Calculated properties

formula  symmetry  system  measured  theory  remark  result
orthorhombic LiH$_{2}$PO$_{4}$  Pna2$_{1}$, orthorhombic  -  -  r2SCAN meta-GGA  -  average on-site force constant of Li 76 N/m; average on-site force constant of H 210 N/m; average on-site force constant of P 1071 N/m; average on-site force constant of O 422 N/m
trigonal Cu$_{2}$BaGeS$_{4}$  P3$_{1}$21, trigonal  at a temperature of 300 K  -  r2SCAN meta-GGA  -  50% thermal conductivity accumulation frequency 34 cm-1; 90% thermal conductivity accumulation frequency 56 cm-1
tetragonal SnZnCu$_{2}$S$_{4}$  P-42c, tetragonal  -  SnZnCu2S4 (I-4): formation enthalpy -467.6 kJ/mol; SnZnCu2S4 (tetragonal): density 4.55 g/cm³ (calculated from X-ray cell)  r2SCAN meta-GGA  -  energy above hull (E$_{hull}$) 3 meV atom⁻¹; E$_{coh}$ 3.62 eV atom⁻¹; ρ$_{calc}$ 4.60 g/cm³; formation energy E$_{f}$ calculated with spin–orbit coupling (SOC) -0.572 eV atom⁻¹
tetragonal ZnHgMg$_{2}$Se$_{4}$  I-42m, tetragonal  -  -  r2SCAN and r2SCAN+rVV10  -  max. EO coefficient r$_{ij}$ 5.27 pm/V; maximum n³r 78.6 pm/V; maximum n³r/ε with ε along the applied field 8.04 pm/V
trigonal ZnCuLaP$_{2}$  P3m1, trigonal  valence-band holes  -  HSE06 + SOC  -  (PF/τ)_max (300 K, abs(S) ≥ 100 μV/K) 6.5 ×10¹⁰ W/(m K² s); (PF/τ)_max (600 K, abs(S) ≥ 100 μV/K) 29 ×10¹⁰ W/(m K² s)
CaTiO3  P21/c  at 600 K  -  r2SCAN meta-GGA  -  a-axis phonon thermal conductivity κ$_{ph}$ 2.7 W/(m K); lattice thermal conductivity along [010] 2.8 W/(m K); κ$_{lat}$ (c axis) 2.4 W/(m K)
tetragonal CrGaCoO$_{4}$  P4$_{1}$22, tetragonal  -  -  r2SCAN+U  -  Co phonon band center 214 cm-1; Ga phonon band center 236 cm-1; Cr phonon band center 328 cm-1; O phonon band center 482 cm-1
orthorhombic Al$_{2}$BaTe$_{2}$Se$_{2}$  Cccm, orthorhombic  at a temperature of 300 K  -  r2SCAN+rVV10  -  lattice thermal conductivity 1.5 W/(m K); lattice thermal conductivity κ$_{pure}$ of isotopically pure material 1.5 W/(m K); polycrystalline lattice thermal conductivity (100 nm grain size) 1.1 W/(m K); phonon thermal diffusivity 1.3 mm²/s; isochoric heat capacity per unit volume 1.20 MJ/(m³ K); anharmonic phonon line width in % of frequency (heat-capacity-weighted average) 1.8
orthorhombic Ca$_{2}$BiO$_{6}$As  Cmc2$_{1}$, orthorhombic  electron carriers  -  r2SCAN + SOC  -  thermoelectric power at room temperature and a carrier density of 1e+18 cm⁻³ -572 μV K⁻¹; thermoelectric power at room temperature and a carrier density of 1e+19 cm⁻³ -375 μV K⁻¹; thermoelectric power at room temperature and a carrier density of 1e+20 cm⁻³ -190 μV K⁻¹; thermoelectric power at room temperature and a carrier density of 1e+21 cm⁻³ -40 μV K⁻¹
monoclinic Co$_{2}$La$_{3}$CaO$_{8}$  Cm, monoclinic  -  -  r2SCAN+U and HSE06  signs depend on the cell's orientation  piezoelectric modulus e$_{11}$ 0.33 C/m2; piezoelectric modulus e$_{12}$ -0.08 C/m2; piezoelectric modulus e$_{13}$ -0.01 C/m2; piezoelectric modulus e$_{15}$ 0.09 C/m2; piezoelectric modulus e$_{24}$ -0.14 C/m2; piezoelectric modulus e$_{26}$ 0.13 C/m2
monoclinic BiP$_{5}$  P2$_{1}$/m, monoclinic  -  -  HSE06 + SOC  -  intrinsic Seebeck coefficient at room temperature -21 μV K⁻¹; intrinsic Seebeck coefficient at 600 K -15 μV K⁻¹; intrinsic Seebeck coefficient at 900 K -8 μV K⁻¹
AgZnVO4  I-4  -  -  r2SCAN meta-GGA  -  ordinary refractive index 1.943; index of refraction for c-polarized light 2.038
Ga8SbAs7  F-43m  -  -  r2SCAN meta-GGA  -  high-frequency dielectric constant 12.4; ionic part of the relative permittivity 1.92; n 3.53; Δn 0.000; sub-bandgap reflectance 0.312; electronic polarisability 71.1 Å³ per formula unit
triclinic FeMgP$_{2}$O$_{7}$  P-1, triclinic  -  -  r2SCAN+U  without LO-TO splitting  maximum zone-center phonon frequency (no LO-TO splitting) 1197 cm-1
BeAl2SiN4  I-42m  -  -  r2SCAN meta-GGA  -  root mean square atomic displacement (Be, ∥ c, 298 K) 0.068 angstrom; root mean square atomic displacement (Be, ⊥ c, 298 K) 0.071 angstrom; root mean square atomic displacement (Al, ∥ c, 298 K) 0.054 angstrom; root mean square atomic displacement (Al, ⊥ c, 298 K) 0.053 angstrom; root mean square atomic displacement (Si, ∥ c, 298 K) 0.048 angstrom; root mean square atomic displacement (Si, ⊥ c, 298 K) 0.050 angstrom
cubic HgMg$_{3}$S$_{4}$  P-43m, cubic  valence-band holes  -  HSE06 + SOC  -  peak relaxation-time-normalized power factor at room temperature 27 ×10¹⁰ W/(m K² s); peak relaxation-time-normalized power factor at 600 K 64 ×10¹⁰ W/(m K² s); peak relaxation-time-normalized power factor at 900 K 81 ×10¹⁰ W/(m K² s)